At the HSE06 level, BaCoC2O6 (space group R-3m) (spins alternating (10-11) planes) shows a magnetic moment per atom of 0.0 μB per atom.
According to PBEsol, rhombohedral CoPd (space group #166) (at 6 GPa) has a magnetic moment per atom of 1.1 μB per atom. Experiment gives CoPd (alloy, Fm-3m) at ambient pressure a saturation moment per atom of 1.165 μB (magnetic induction).
According to r2SCAN, μ-Co7Mo6 (+1.6% uniaxial strain along [0001]) has a magnetic moment per atom of 0.9 μB per atom.
According to LDA (VWN), tetragonal CoPt2 (space group #139) has a magnetic moment per atom of 0.8 μB per atom.
According to r2SCAN, tetragonal Gd2O3 (space group #115) has a magnetic moment per atom of 2.8 μB per atom.
According to HSE06, UAuAs2 (space group P4/nmm) has a magnetic moment per atom of 0.6 μB per atom.
According to r2SCAN, tetragonal Ag2BeSe4V (space group #82) has a magnetic moment per atom of 0.1 μB per atom.
At the r2SCAN+rVV10 level, rhombohedral Ge2MnTe4 (space group #166) (+1.5% biaxial strain in the (0001) plane) shows a magnetic moment per atom of 0.5 μB per atom.
According to N12, rhombohedral Cl6CoSn (space group #148) has a magnetic moment per atom of 0.4 μB per atom.
At the HSE06 level, rhombohedral Cl6In2RbTi (space group #146) (-0.75% biaxial strain in the (0001) plane) shows a magnetic moment per atom of 0.1 μB per atom.
According to MS0, Sc5MnPd4 (space group P4/mmm) (spins alternating (100) planes) has a magnetic moment per atom of 0.0 μB per atom.
According to r2SCAN, trigonal AgCoNi (space group #156) has a magnetic moment per atom of 0.8 μB per atom.
According to vdW-DF2, γ′-AlNi3 (+1.6% uniaxial strain along [111], other dimensions held) has a magnetic moment per atom of 0.2 μB per atom. Experimentally, unstrained AlNi3 (Pm-3m) has a saturation moment per atom of 0.0563 μB (magnetization measurement).
At the HSE06 level, rhombohedral Cr2NiO6Sc (space group #146) shows a magnetic moment per atom of 0.3 μB per atom.
According to HSE06, orthorhombic MnNa2S2 (space group #72) (remark: not the ground state) has a magnetic moment per atom of 1.0 μB per atom.
At the vdW-DF-cx level, cubic F3Mn (space group #221) (spins alternating (110) planes) shows a magnetic moment per atom of 0.0 μB per atom.
According to LDA, FeGe2 (space group C2/m) has a magnetic moment per atom of 0.1 μB per atom.
According to PBEsol, Cs2MoI3Br3 (space group P-3m1) (-1% biaxial strain in the (0001) plane) has a magnetic moment per atom of 0.2 μB per atom.
According to PBEsol, tetragonal Cr2FeGaN (space group #123) (+2.4% biaxial strain in the (001) plane, other dimensions held) has a magnetic moment per atom of 0.3 μB per atom.
At the r2SCAN+rVV10 level, triclinic C10H8Br2F2Sb2Ni (space group #2) (on the lattice of C10H8Br2F2Sb2Pt) shows a magnetic moment per atom of 0.1 μB per atom.
At the LDA level, tetragonal CoSi2TiY2 (space group #115) shows a magnetic moment per atom of 0.0 μB per atom.
According to HSEsol, tetragonal Ag2CoS4Sn (space group #82) (+1% biaxial strain in the (001) plane) has a magnetic moment per atom of 0.0 μB per atom.
According to WC, antiperovskite Co4N (+2.25% biaxial strain in the (001) plane) has a magnetic moment per atom of 1.2 μB per atom.
At the PBEsol level, trigonal Cr4Se8V (space group #164) shows a magnetic moment per atom of 0.9 μB per atom.
At the PBEsol level, Zr2VAl3 (space group R-3m) (spins ferromagnetic) shows a magnetic moment per atom of 0.0 μB per atom.
According to BEEF-vdW, CrTi5HfN7 (space group R3m) has a magnetic moment per atom of 0.2 μB per atom.
At the r2SCAN+rVV10 level, orthorhombic NiO4Se (space group #63) (remark: not the ground state) shows a magnetic moment per atom of 0.3 μB per atom.
At the vdW-DF2 level, orthorhombic AlO3Ti (space group #62) (+3% uniaxial strain along [010]) shows a magnetic moment per atom of 0.2 μB per atom.
According to HSE06, cubic GaMnPdRh (space group #216) has a magnetic moment per atom of 1.3 μB per atom.
According to optB88-vdW, tetragonal ordered MnRu2Si0.5Ge0.5 (space group #123) (on the lattice of Mn2Co4SiGe) has a magnetic moment per atom of 0.7 μB per atom.
According to r2SCAN, rhombohedral Co3Zn (space group #166) has a magnetic moment per atom of 1.3 μB per atom.
According to B1WC, monoclinic MgMnO8W2 (space group #3) (spins up-up-down) has a magnetic moment per atom of 0.1 μB per atom.